First-principles data

indium phosphate (InPO4) (space group I-4), (100) facet, 7.8 Å thick layer / DFT-LDA / E_vac − E_VBM 8.53 eV
MoReS3Te (space group Pm), freestanding sheet, 1-layer-thick film / r2SCAN+D3(BJ) / E_f -0.46 eV atom⁻¹
CaF2 (space group Pnma) / r²SCAN / volume 12.3 Å^3/atom [observed: CaF2 (Fm-3m): volume = 13.58 Å³/atom (diffraction)]
HfZrTiN3 (space group P2/m) / r²SCAN / cell parameter a 5.483 Å / b lattice parameter 3.159 Å / lattice constant c 7.670 Å